First-principles data

[rVV10] carbon dioxide (CO₂) [R3̄m, rhombohedral], 3 GPa (remark: without LO-TO splitting): top zone-centre optical mode = 2253 1/cm [experiment: CO2 (alpha-CO2 (cubic), Pa-3): highest zone-centre phonon = 2344 cm⁻¹ (film, 65 K, infrared transmission spectroscopy)]
[SevenNet-0 (machine-learned potential)] Ta₂WCo [Fm3̄m, cubic] (remark: without LO-TO splitting): top zone-centre optical mode = 119 1/cm
[PET-OMAD-S (machine-learned potential)] InAl₂As₃ [Imm2, orthorhombic] (remark: without LO-TO splitting): top zone-centre optical mode = 345 1/cm
[DFT (r2SCAN)] magnesium metasilicate post-perovskite [Cmcm, orthorhombic], -2% axial strain in the [010] direction (remark: without LO-TO splitting): top zone-centre optical mode = 832 1/cm [experiment: unstrained MgSiO3 (R-3): highest zone-centre phonon = 802 cm⁻¹ (powder, 293 K, Raman spectroscopy)]
[DFT (PBEsol)] In2Al3As3P2 [R3m], +1% biaxial strain in the (0001) plane (remark: without LO-TO splitting): top zone-centre optical mode = 437 1/cm
[DFT (r2SCAN)] L10 AuCu [P4/mmm], +2% uniaxial strain along [110], other dimensions held (remark: without LO-TO splitting): top zone-centre optical mode = 183 1/cm
[SG4] InB₄N₅ [I4̄m2, tetragonal] (remark: without LO-TO splitting): top zone-centre optical mode = 1133 1/cm
[DFT (PBEsol)] Zr₂VFe₃ [R3̄m, rhombohedral] (remark: without LO-TO splitting): top zone-centre optical mode = 328 1/cm
[hybrid DFT (HSE06)] ZrNbAs [I4/mmm, tetragonal] (remark: without LO-TO splitting): top zone-centre optical mode = 289 1/cm
[DFT (r2SCAN)] SrNiSeO₆ [P312, trigonal], 6 GPa (remark: without LO-TO splitting): top zone-centre optical mode = 750 1/cm
[DFT (PBEsol)] FrTl2TaO4 [I-42m] (remark: without LO-TO splitting): top zone-centre optical mode = 810 1/cm
[DFT (r2SCAN)] BiSbO4 [I41/a] (remark: without LO-TO splitting): top zone-centre optical mode = 715 1/cm [experiment: BiSbO4 (C2/c): highest zone-centre phonon = 783 cm⁻¹ (powder, Raman)]